Within PET-MAD-S 1.6 (machine-learned potential), ordered CuS0.5Te0.5 (I-42d) is found to have a formation energy of -0.2 eV/atom.
As measured, Li3Sb (Fm-3m) has a thermal conductivity of 2 W/(m K) (polycrystal, 98% dense, 300 K, less the electrons' part, laser flash with Dulong-Petit heat capacity). Within DFT (PBEsol), lithium antimonide (Pm-3n) is found to have a lowest optical phonon at the zone centre (negative if imaginary) of 88.30 cm⁻¹, a mean lattice thermal conductivity at 300 K of 5.058 W/(m K) and a mean lattice thermal conductivity at 300 K with a single isotope of each element of 5.368 W/(m K).
Within DFT (r2SCAN), ordered Cs0.2K0.4Rb0.4F (C2/m) is found to have a lowest optical phonon at the zone centre (negative if imaginary) of 47.90 cm⁻¹, a mean electronic relative permittivity of 2.066 and a long-wavelength refractive index (mean over directions) of 1.438.
ordered Zn0.25Cd0.25Hg0.5Te (P-42m) was studied in PET-OMAD-S+D3(BJ) (machine-learned potential), where its bulk modulus equals 47 GPa.
HfSc2Se4 (Cmmm) was studied in DFT (PBEsol), where its formation energy equals -1.6 eV/atom.
ordered BeCdS0.5Te1.5 (P-4m2) was studied in DFT (r2SCAN), where its static dielectric constant equals 21.
Ti4CN (I-4m2) was studied in WC (remark: doubtful: it includes the strain energy of another functional's geometry), where its formation energy equals -1.2 eV/atom.
GaCd2NaO4 (I-42m) was studied in WC (remark: doubtful: it relaxed to a cell whose proportions differ from the given one's by over 8%), where its volume equals 15 Å³/atom.